formula; symmetry; case; experimental value; theory; remark; result
Au₅Cu; P6̄2m, hexagonal; -; -; r2SCAN; -; E_f 0.00 eV per atom
In₂Al₅P₃As₄; R3m, rhombohedral; -; -; HSE06; -; E_f -0.55 eV per atom
CsYLuF₇; Amm2, orthorhombic; -; -; HSE06; -; calculated smallest direct gap 8.877 eV
Co₂ZnSn; Fm3̄m, cubic; under biaxial strain of +2.4% in the (110) plane; -; r2SCAN; -; frequency of the lowest Γ-point optical mode (negative values denote imaginary frequencies) 151.7 cm^-1
Sc₄AsN₃; Pm3̄m, cubic; -; -; revTPSS; doubtful: it includes the strain energy of another functional's geometry; excess enthalpy over a mechanical mixture of Fm3̄m ScN and Fm3̄m ScAs 477.4 meV per atom
Sc₂ZrGa; Pmmm, orthorhombic; -; -; LDA; -; calculated electronic band gap 0.00 eV
Zr₃RhSi₃Ge₂; P6̄2m, hexagonal; cell parameters taken from Zr₃RhGa₃Ge₂; -; r2SCAN+SOC; -; density of states within about 0.2 eV of the Fermi energy 0.604 states/eV per atom
SrMn2P2; P-3m1; -; -; PBEsol; -; "unit-cell parameter a 3.767 angstrom; lattice parameter c 7.046 angstrom; mass per unit volume 4.974 g/cc; average nearest-neighbour interatomic distance 2.382 angstrom"
KIn₂; Imma, orthorhombic; -; -; PBEsol; without LO-TO splitting; highest-frequency Γ mode without LO–TO splitting 131 cm^-1
AgRhSe₂; R3m, rhombohedral; -; -; HSE06; -; calculated smallest direct gap 1.128 eV
Hf₂Nb₃N₄; P3̄m1, trigonal; -; -; SevenNet-0 (machine-learned potential); without LO-TO splitting; highest-frequency Γ mode without LO–TO splitting 448 cm^-1
alpha-Zr₂N₂S; -; -2.4% uniaxial deformation along [0001], cell otherwise fixed; Zr2N2S (P63/mmc): optical gap 2.9 eV (film, nanostructure, 99 nm, ellipsometry); M06-2X; -; calculated electronic band gap 4.03 eV
TaHf2AlB8; P6/mmm; -; -; PBEsol; -; bulk modulus B_0 246 GPa
Sn₅Se₇; C2/m, monoclinic; -; -; SOGGA11; -; E_f -0.31 eV per atom
Ti2Sn3S7Se3; P3m1; -1.5% uniaxial strain along [11-20]; -; PET-OMAD-S+D3(BJ) (machine-learned potential); -; frequency of the lowest Γ-point optical mode (negative values denote imaginary frequencies) 20.25 cm^-1
Hf₂Ti₂Al₃; P6/mmm, hexagonal; -; -; SCAN; -; E_f -0.33 eV per atom
Ga₃NAs₂; P3m1, trigonal; under biaxial strain of +2.4% in the (101̄0) plane; -; LDA; -; frequency of the lowest Γ-point optical mode (negative values denote imaginary frequencies) 57.29 cm^-1
Cu3AlS4; I-42m; +2.25% uniaxial strain along [001]; -; LDA; -; density of states within about 0.2 eV of the Fermi energy 0.675 states/eV per atom
Al₃PAs₂; P6₃mc, hexagonal; -; -; GFN1-xTB (tight binding); -; bulk modulus B_0 68 GPa
ordered Sc₀.₂₅Ga₀.₅Al₀.₂₅N; I4̄, tetragonal; -; -; PET-MAD-S 1.6+D3(BJ) (machine-learned potential); -; E_f -1.21 eV per atom
Cd2Zn2SSe3; Amm2; -; -; PBEsol; doubtful; "mean clamped-ion dielectric constant 7.430; static refractive index n(0) averaged over directions 2.726"
Cs₂LiAlCl₆; Fm3̄m, cubic; pressurized to 1 GPa; -; r2SCAN; -; average volume per atom 24.8 Å3/atom
ScGeS; P4/nmm, tetragonal; -; -; PBEsol; -; E_f -1.29 eV per atom
Ti₂Pd; Fmmm, orthorhombic; -; -; TM; -; density of states within about 0.4 eV of the Fermi energy 0.756 states/eV per atom